{"compound": "PtCo3Si4", "space_group": "R3", "method": "GFN1-xTB (tight binding)", "remark": "without LO-TO splitting", "highest phonon wavenumber at q = 0 (without LO–TO splitting) [cm-1]": 391}
{"compound": "alpha-cristobalite SiO2", "space_group": "P4_12_12", "experiment": "volume 14.27 Å³/atom (296 K, diffraction)", "method": "GGA-PBEsol", "average volume per atom [Å3/atom]": 15}
{"compound": "Pb4AsTe2Br", "space_group": "P-1", "system": "P-1 order", "method": "LDA", "remark": "doubtful: it includes the strain energy of another functional's geometry", "E_f [eV per atom]": -0.4}
{"compound": "LaLuAl2O6", "space_group": "Imm2", "method": "SevenNet-0 (machine-learned potential)", "lowest zone-center optical phonon frequency (negative if imaginary) [cm-1]": -79.24}
{"compound": "Pt3SSe5", "system": "nanosheet", "method": "RPBE", "remark": "doubtful", "electron affinity [eV]": 4.4}
{"compound": "ordered Ga0.75Al0.25N", "space_group": "P3m1", "experiment": "Ga0.75Al0.25N (alloy, amorphous): optical gap 4.1 eV (film, from transmission cutoff near 300 nm, UV-visible transmission)", "method": "GW (G₀W₀@PBE)", "theoretical bandgap [eV]": 3.6}
{"compound": "CuAlI3Br", "space_group": "Cm", "method": "LDA", "hole effective mass (harmonic mean over directions) [m_e]": 0.800}
{"compound": "CaMnSSe", "space_group": "Cm", "system": "uniaxially strained by +1.6% along [100]", "method": "GGA-PBEsol", "d_max from Se to its first coordination shell [angstrom]": 2.912, "average Poisson strain [%]": -0.485}